Computed values

With RPBE, we obtain for Ga$_{2}$InAs$_{3}$ (I$\bar{4}$m2) (remark: without LO-TO splitting) a highest zone-center phonon frequency of 241 cm⁻¹.
Calculations on In$_{3}$P$_{2}$Sb (P3m1) with PBE yield a volume of 29.9 Å³ per atom.
With r²SCAN, we obtain for AlTaTiC (P6$_{3}$mc) a density of states within about 0.2 eV of the Fermi level of 0.336 states/eV per atom.
Calculations on Ge6SSe2Te3 (C2/m) with PBE yield a calculated band gap of 0.25 eV.
With SevenNet-0 (machine-learned potential), we obtain for CoNiAl (F-43m) a bulk modulus of 144 GPa.
With PBEsol, we obtain for CuPtCo$_{2}$ (Cm) a formation energy of 0.03 eV per atom.
Calculations on CdRh$_{2}$Ge$_{3}$ (Fmm2) with PBE yield a lattice constant a of 5.599 Å, a lattice constant b of 8.878 Å, a lattice constant c of 8.227 Å, a density of 8.708 g/cm³ and a mean distance to the nearest neighbour of 2.645 Å.
With EAM (force field), we obtain for Mo$_{3}$W$_{2}$Ta (Pm) ([100] axis strained uniaxially by +1.5%) a volume of 16.2 Å³ per atom.
Calculations on Ba$_{2}$PCl (R$\bar{3}$m) (uniaxially strained by +4.5% along [1$\bar{1}$00], zero transverse strain) with HSE06@PBE yield a calculated smallest direct gap of 1.729 eV.
With LDA, we obtain for Ga$_{8}$As$_{7}$P (P3m1) (-2.4% isotropic strain within the (0001) plane) a volume of 20.9 Å³ per atom.
With LAK, we obtain for MoW$_{3}$Se$_{8}$ (Cmcm) (remark: doubtful: it includes the strain energy of another functional's geometry) a formation energy of -0.51 eV per atom.
With PET-OMat-S (machine-learned potential), we obtain for VTi$_{3}$Si$_{4}$ (Pmmm) (remark: without LO-TO splitting) a highest zone-center phonon frequency of 397 cm⁻¹.
With MACE-MPA-0 (machine-learned potential), we obtain for Ni$_{2}$AuSbO$_{4}$ (P2/m) (remark: without LO-TO splitting) a highest zone-center phonon frequency of 437 cm⁻¹.
Calculations on HfWS$_{4}$ (P$\bar{3}$m1) with PET-OMat-S (machine-learned potential) (remark: doubtful: it includes the strain energy of another functional's geometry) yield a formation energy of -1.01 eV per atom.
Calculations on Mg2SSe (P3m1) with r²SCAN+D3(BJ) yield a volume of 24.1 Å³ per atom.
Calculations on BN (P6$_{3}$/mmc) (-1% isotropic strain within the (0001) plane) with PBE0@PBE yield a calculated smallest direct gap of 5.720 eV. Experiment gives BN (hexagonal (layered), P63/mmc) a smallest direct gap of 6.42 eV (film, 300 K, photocurrent excitation spectroscopy).
With PBE, we obtain for Co$_{3}$PtGeSi$_{3}$ (Pm) a density of states at the Fermi level of 0.324 states/eV per atom.
With MACE-MPA-0 (machine-learned potential), we obtain for Rh3Si2 (P-3m1) (+1.5% biaxial strain in the (10-10) plane) a volume of 14.3 Å³ per atom.
Calculations on Ga$_{2}$AlIn$_{3}$N$_{6}$ (P31m) ([0001] axis strained uniaxially by +1.5%) with PBEsol yield a mean transverse strain of -0.372 %.
Calculations on ScLaB$_{2}$O$_{6}$ (R$\bar{3}$) with SCAN yield a calculated band gap of 5.35 eV.
With PBE, we obtain for CaBa$_{2}$TeO$_{6}$ (I4/m) a static dielectric constant of 19.7.
Calculations on orthorhombic OsB2 (Pmmn) (at 4 GPa) with PBEsol yield a density of states within about 0.2 eV of the Fermi level of 0.202 states/eV per atom.
With r²SCAN, we obtain for HfLaNO$_{2}$ (Pmma) (P = 12 GPa) a lattice constant a of 5.811 Å, a lattice constant b of 3.899 Å, a lattice constant c of 5.838 Å, a density of 9.124 g/cm³, a mean distance to the nearest neighbour of 2.114 Å and a shortest distance from O to its first shell of neighbours of 1.996 Å.
With Stillinger-Weber (force field), we obtain for Zn$_{2}$SeTe (R3m) a volume of 25.6 Å³ per atom.